crystal  space group  case  method  remark  result  experimental value
L12 NbCo3  Pm-3m, cubic  -0.8% uniaxial strain along [001]  r2SCAN  -  density of states within about 0.2 eV of the Fermi energy 0.767 states/eV per atom; mean Fermi velocity ⟨vF⟩ 2.954 10⁵ m/s; strain energy per atom 0.708 meV per atom; uniaxial stress (+ tensile, − compressive) -2.245 GPa  -
HfTiSSe2Te  Pm  -  r²SCAN+D3(BJ)  doubtful: the cell's symmetry or starting geometry may have kept it from a lower structure  density of states within about 0.2 eV of the Fermi energy 0.170 states/eV per atom  -
Mo3CoNi2Si3  P3m1  -  MS-B86bl  doubtful  density of states within about 0.2 eV of the Fermi energy 0.617 states/eV per atom  -
UNI  P4/nmm, tetragonal  -  LDA  doubtful  density of states within about 0.2 eV of the Fermi energy 1.683 states/eV per atom; spin polarisation near the Fermi level 98.90 %  -
NpCo2  Fd-3m, cubic  +2.25% biaxial strain in the (001) plane  PBEsol+SOC  -  density of states within about 0.2 eV of the Fermi energy 2.595 states/eV per atom; maximum local spin moment 0.008 μ_B  unstrained NpCo2 (Fd-3m): ordered moment = 0.5 μB (powder, for Np, 5 K, polarized neutron diffraction at 60 kOe)
VMnCoGe  P4mm  -  r2SCAN  -  density of states within about 0.2 eV of the Fermi energy 0.720 states/eV per atom; mean Fermi velocity ⟨vF⟩ 2.345 10⁵ m/s; modulus of rigidity (Hill average) 97.99 GPa; E_VRH 258.1 GPa; c11 336.3 GPa; c12 209.8 GPa  -
Ru2Al3  I4/mmm  -0.5% biaxial strain in the (001) plane  r2SCAN  -  density of states within about 0.2 eV of the Fermi energy 0.236 states/eV per atom; strain energy per atom 0.884 meV per atom; mean biaxial stress (tension positive) -1.996 GPa  -
Sc4AuAg2Al  R-3m, rhombohedral  on the lattice of Sc4AuAg2In  LDA  -  density of states within about 0.2 eV of the Fermi energy 0.921 states/eV per atom  -
Ba2CuO3  Immm, orthorhombic  -1.6% biaxial strain in the (001) plane  PBEsol  -  density of states within about 0.2 eV of the Fermi energy 0.118 states/eV per atom; strain energy per atom 4.757 meV per atom; mean biaxial stress (tension positive) -2.751 GPa  -
CaCuSb  P6_3/mmc, hexagonal  -  WC  -  density of states within about 0.2 eV of the Fermi energy 0.182 states/eV per atom  -
ZnP2  R3m, rhombohedral  -  optPBE-vdW  -  density of states within about 0.2 eV of the Fermi energy 0.352 states/eV per atom; mean Fermi velocity ⟨vF⟩ 8.731 10⁵ m/s; c11 105.7 GPa; c12 49.36 GPa; c13 17.32 GPa; c33 108.6 GPa  -
SrHg2Ga2  P4/nmm  on the lattice of SrAu2Ga2  PBEsol  -  density of states within about 0.2 eV of the Fermi energy 0.341 states/eV per atom  -
Zr2Cu3AgSi4  C222, orthorhombic  -  HLE17  -  density of states within about 0.2 eV of the Fermi energy 0.271 states/eV per atom  -
ScAl2BP4  Imm2, orthorhombic  -  PBEsol  -  density of states within about 0.2 eV of the Fermi energy 0.252 states/eV per atom  -
V3SnC  Cmcm  -  PBEsol  -  density of states within about 0.2 eV of the Fermi energy 0.844 states/eV per atom  -
Ti2NbS3Te3  P3m1  -  HSE06+D3(BJ)  doubtful  density of states within about 0.2 eV of the Fermi energy 0.387 states/eV per atom  -
ZrNb2Mn  P4/mmm, tetragonal  -  vdW-DF2  -  density of states within about 0.2 eV of the Fermi energy 1.043 states/eV per atom; mean Fermi velocity ⟨vF⟩ 3.371 10⁵ m/s; modulus of rigidity (Hill average) 38.44 GPa; E_VRH 105.8 GPa; c11 246.6 GPa; c12 78.02 GPa  -
Mn2CoSi  F-43m  -  LDA  -  density of states within about 0.2 eV of the Fermi energy 0.806 states/eV per atom; mean Fermi velocity ⟨vF⟩ 1.504 10⁵ m/s; spin polarisation near the Fermi level 86.29 %; maximum local spin moment 2.236 μ_B  -
orthorhombic NiGe  Pnma, orthorhombic  +1% biaxial strain in the (001) plane  LDA  -  density of states within about 0.2 eV of the Fermi energy 0.288 states/eV per atom  -
TiPt2Al5  I4/mmm, tetragonal  -  vdW-DF-C09  -  density of states within about 0.2 eV of the Fermi energy 0.309 states/eV per atom  -
Y2Pt3Pd3  Pmmm, orthorhombic  +3% biaxial strain in the (001) plane, other dimensions held  TPSS  -  density of states within about 0.2 eV of the Fermi energy 0.737 states/eV per atom  -
CdBiSeS  R3m  -  TPSS  -  density of states within about 0.2 eV of the Fermi energy 0.562 states/eV per atom  -
Ru2CoAl4  R-3m, rhombohedral  -  PBEsol  -  density of states within about 0.2 eV of the Fermi energy 0.508 states/eV per atom; modulus of rigidity (Hill average) 65.48 GPa; E_VRH 173.8 GPa; c11 272.4 GPa; c12 126.0 GPa; c13 108.2 GPa  -
KIn2TiCl6  R3  -1% uniaxial strain along [1-100]  r2SCAN  -  density of states within about 0.2 eV of the Fermi energy 0.496 states/eV per atom; spin polarisation near the Fermi level 100 %; maximum local spin moment 0.911 μ_B  -